Simulation summary

trigonal ordered Cd2BeS0.5Te2.5 in P3m1, no. 156 / PET-OMAD-S (machine-learned potential) / energy of formation -0.28 eV per atom
AgCuZnGeTe4 in I-4 / r2SCAN-L (remark: doubtful: it includes the strain energy of another functional's geometry) / energy of formation -0.19 eV per atom
orthorhombic Cu2ZnSnS2Te2 in Fmm2, no. 42 / r²SCAN / energy of formation -0.38 eV per atom
tetragonal Cu3PtGa4 in P4/mmm, no. 123 / r²SCAN / energy of formation -0.10 eV per atom
tetragonal ZrGa2Si in P4/mmm, no. 123 / GGA-PBEsol / energy of formation -0.41 eV per atom
monoclinic Hf3SnSe6Te2 in P2/m, no. 10 / rVV10 / energy of formation -0.91 eV per atom
HfPt2S4Se2 in P-3m1 / optB86b-vdW / energy of formation -0.86 eV per atom
trigonal MgLaPd2Ge2 in P-3m1, no. 164 / TM (remark: doubtful: it includes the strain energy of another functional's geometry) / energy of formation -0.81 eV per atom
cubic BaLa2O4 in Fd-3m, no. 227 / HSE / energy of formation -3.26 eV per atom
hexagonal ordered Cd0.5Zn0.5S0.5Se0.5 in P6_3mc, no. 186 / PET-MAD-S 1.6 (machine-learned potential) / energy of formation -0.86 eV per atom
rhombohedral V2CAl in R-3m, no. 166 / SG4 / energy of formation -0.49 eV per atom [expt.: V2CAl (P63/mmc): formation enthalpy = -188.3 kJ/mol, or -0.4879 eV/atom (298 K, from measured equilibrium temperature)]
SrLaNi4 in F-43m / HSE (remark: doubtful: it includes the strain energy of another functional's geometry) / energy of formation -0.06 eV per atom
rhombohedral CoIr3Sb4Se4 in R3, no. 146 / r2SCAN+rVV10 / energy of formation -0.48 eV per atom
tetragonal Rb2MnI4 in I4/mmm, no. 139 / HSE / energy of formation -1.39 eV per atom
tetragonal LaIn2Al2 in I4/mmm, no. 139 / LDA (remark: doubtful: it includes the strain energy of another functional's geometry) / energy of formation -0.28 eV per atom
Ag2LiGaF6 in Fm-3m / SevenNet-0 (machine-learned potential) / energy of formation -2.01 eV per atom
hexagonal CaCuAs in P6_3/mmc, no. 194 / GGA-PBEsol / energy of formation -0.83 eV per atom
rhombohedral ordered Ti0.2Zr0.8 in R-3m, no. 166 / PET-OMat-S (machine-learned potential) / energy of formation 0.12 eV per atom
MgBeSn2P2As2 in P1 / LAK / energy of formation -0.30 eV per atom
AgHg2InS4 in I-42m / r²SCAN / energy of formation -0.41 eV per atom
trigonal AgIn2GaF6 in P-3m1, no. 164 / r2SCAN+SOC / energy of formation -2.07 eV per atom
Nb2Ni4Al3Ge3 in I4/mmm / HSE / energy of formation -0.42 eV per atom
rhombohedral Ta2V3Mo in R-3m, no. 166 / SevenNet-0 (machine-learned potential) / energy of formation -0.14 eV per atom
monoclinic ordered HgGeP1.5Sb0.5 in C2, no. 5 / PET-MAD-S 1.6 (machine-learned potential) / energy of formation 0.05 eV per atom
tetragonal CdSnZn2Te4 in I-4, no. 82 / HSE / energy of formation -0.41 eV per atom
trigonal NaGeP in P3m1, no. 156 / PET-MAD-S 1.6+D3(BJ) (machine-learned potential) / energy of formation -0.37 eV per atom
tetragonal Pd2CuAl3 in P4/mmm, no. 123 / optB88-vdW / energy of formation -0.64 eV per atom
orthorhombic ordered GaP0.5Sb0.5 in Pmn2_1, no. 31 / LDA (remark: doubtful: it includes the strain energy of another functional's geometry) / energy of formation -0.20 eV per atom
orthorhombic BaSrCdCl6 in Imm2, no. 44 / GAM (remark: doubtful: it includes the strain energy of another functional's geometry) / energy of formation -1.94 eV per atom
trigonal Mg2Cu3Sb in P-3m1, no. 164 / GGA-PBEsol / energy of formation 0.00 eV per atom
rhombohedral ordered LiMg0.5Cd0.5N in R3m, no. 160 / BEEF-vdW / energy of formation -0.30 eV per atom
orthorhombic RbKAuP in Ama2, no. 40 / LDA / energy of formation -0.50 eV per atom